| crystal | space group | system | experiment | functional | remark | result |
|---|---|---|---|---|---|---|
| CdK₂S₄Th | P2/m | - | - | EV93 | - | directional harmonic mean hole mass ⟨1/mh*⟩⁻¹ 0.968 mₑ |
| Y2C electride | R-3m | -1.6% biaxial strain in the (0001) plane | - | r2SCAN+D3(BJ)-ATM | - | electronic density of states near the Fermi level (within about 0.2 eV) 0.760 states/eV per atom; mean Fermi speed 2.474 10⁵ m/s; strain energy 7.347 meV per atom; average in-plane normal stress (+ tensile, − compressive) -3.264 GPa |
| Zr2AuAl2 | P4/mbm | - | - | DFT (LDA) | - | calculated energy gap 0.0 eV |
| Co₂FeGa | P4/mmm | on the lattice of Co2FeAl | unstrained Co2FeGa (Fm-3m): saturation moment per atom 1.292 μB | r2SCAN+SOC | - | net magnetic moment μ 1.3 μB per atom |
| CdCuGaS₃ | Cm | +1.5% biaxial strain in the (001) plane | - | SCAN | - | calculated minimum direct band gap 0.451 eV |
| AlP (aluminum phosphide) | Cmc2₁ | - | - | DFT-PBEsol | - | G_VRH 44.31 GPa; VRH-averaged elastic modulus E 113.6 GPa; highest Γ-point phonon frequency of the simulation cell 434.2 cm-1; Poisson's ratio νH in the Hill approximation 0.282; polycrystalline longitudinal sound velocity 7.872 km/s; S-wave velocity of the polycrystalline material 4.338 km/s |
| Ge2STe | Cm | +1% biaxial strain in the (100) plane | - | LDA (VWN) | - | calculated energy gap 0.4 eV |
| FOSr | C2/m | - | - | DFT (LDA) | doubtful | directional harmonic mean hole mass ⟨1/mh*⟩⁻¹ 6.728 mₑ |
| Hf4InPtN2 | P-6m2 | - | - | PET-OMat-S (machine-learned potential) | without LO-TO splitting | maximum zone-center phonon frequency (no LO-TO splitting) 499 cm-1 |
| Nb₅Ti | C2/m | - | - | DFT-PBEsol | - | calculated energy gap 0.0 eV |
| MgZn5S2Se2Te2 | C2 | - | - | optB88-vdW | - | directional harmonic mean hole mass ⟨1/mh*⟩⁻¹ 0.274 mₑ |
| Te₂Zr₃ | I4/mmm | - | - | rVV10 | - | cell volume per atom 26 Å3/atom |